## Ru<sub>3</sub>Pt (space group P-6m2, No. 187)
r2SCAN results
volume: 14.0 Å³ per atom

## Sr<sub>4</sub>CaMg<sub>5</sub> (space group P4/mmm, No. 123)
r2SCAN results
volume: 35.8 Å³ per atom

## monoclinic K2CeI2Cl4 (space group C2/m, No. 12)
r²SCAN+rVV10 results
volume: 34.7 Å³ per atom

## FrN<sub>4</sub> (space group P6/mmm, No. 191)
r²SCAN+rVV10 results
volume: 20.9 Å³ per atom

## Ag3CuS2 (space group P1)
r2SCAN results
volume: 20.9 Å³ per atom
measured: Ag3CuS2 (I41/amd): volume 18.41 Å³/atom (diffraction)

## CaCuIn (space group Pnma, No. 62)
r2SCAN results
volume: 22.1 Å³ per atom

## C<sub>18</sub>H<sub>16</sub>BrFO<sub>2</sub> (space group P1, No. 1)
r²SCAN+rVV10 results
volume: 10.1 Å³ per atom

## Mg2Ir3In (space group Cmmm)
r2SCAN results
volume: 15.4 Å³ per atom

## CaHCl<sub>2</sub> (space group C2/m, No. 12)
r²SCAN+rVV10 results
volume: 22.8 Å³ per atom

## BaFe3Sn6 (space group Cmcm)
r2SCAN results
volume: 23.5 Å³ per atom

## Rb3SrMg2F9 (space group P-3m1)
r2SCAN results
volume: 15.4 Å³ per atom

## Ni<sub>2</sub>CoTe<sub>4</sub> (space group Imma, No. 74)
r2SCAN results
volume: 21.3 Å³ per atom

## HfHSBr (space group R3m)
r²SCAN+rVV10 results
volume: 17.7 Å³ per atom

## Ba2CePuO6 (space group P21/c)
r²SCAN+U results
volume: 17.0 Å³ per atom

## BiGa2CrO6 (space group C2/c)
r²SCAN+U results
volume: 12.4 Å³ per atom

## RbRuO4 (space group I41/a)
r2SCAN results
volume: 18.7 Å³ per atom